Computed values

monoclinic Cu₂SnS₃ (dicopper tin trisulfide) (Cc, monoclinic) | BLYP | energy of formation: -0.36 eV/atom; vs experimental value: formation enthalpy = -263.8 kJ/mol, or -0.4557 eV/atom (powder, measured enthalpy of 2CuS + SnS reaction)
cubic Cd1 Er2 S4 (Fd3̄m, cubic) | PBEsol | energy of formation: -1.69 eV/atom
3C-gallium phosphide | vdW-DF2 | energy of formation: -0.42 eV/atom; vs experimental value: formation enthalpy = -102.5 kJ/mol (cubic, 298 K)
DyVO4 (I41/amd) | PBE+U | energy of formation: -3.20 eV/atom
Tm2ZnS4 (Pnma) | r²SCAN+D3 | energy of formation: -2.00 eV/atom
monoclinic W₁₈O₄₉ (violet tungsten oxide) (P2/m, monoclinic) | r²SCAN0 | energy of formation: -2.18 eV/atom; vs experimental value: formation enthalpy = -13800 kJ/mol (monoclinic)
MnNi (P4/mmm) | r²SCAN0 | energy of formation: -0.48 eV/atom
L12 FePd3 (Pm-3m) | MACE-MPA-0 (a learned potential that was trained on PBE), at its own relaxed structure and not DFT's | energy of formation: -0.10 eV/atom; vs experimental value: formation enthalpy = -63.99 kJ/mol (high-temperature direct synthesis calorimetry)
rock-salt niobium carbide (Fm3̄m, cubic) | revPBE+D3 | energy of formation: -0.61 eV/atom; vs experimental value: formation enthalpy = -138.9 kJ/mol (298 K)
tetragonal BaCuSF (barium copper sulfur fluoride) (P4/nmm, tetragonal) | LAK | energy of formation: -2.32 eV/atom
tetragonal Cs2 Hg6 S7 (P4₂nm, tetragonal) | PBEsol | energy of formation: -0.46 eV/atom
1T-vanadium diselenide (P3̄m1, trigonal) | HSE06+D3 | energy of formation: -0.87 eV/atom
alpha-lithium iridate | optB86b-vdW | energy of formation: -1.52 eV/atom
hexagonal Ag1 Gd1 Ge1 (P6̄2m, hexagonal) | PBE0 | energy of formation: -0.70 eV/atom
CeCo3B2 (P6/mmm) | revPBE | energy of formation: -0.47 eV/atom
rock-salt hafnium nitride | vdW-DF2 | energy of formation: -1.60 eV/atom; vs experimental value: formation enthalpy = -369.3 kJ/mol (298 K)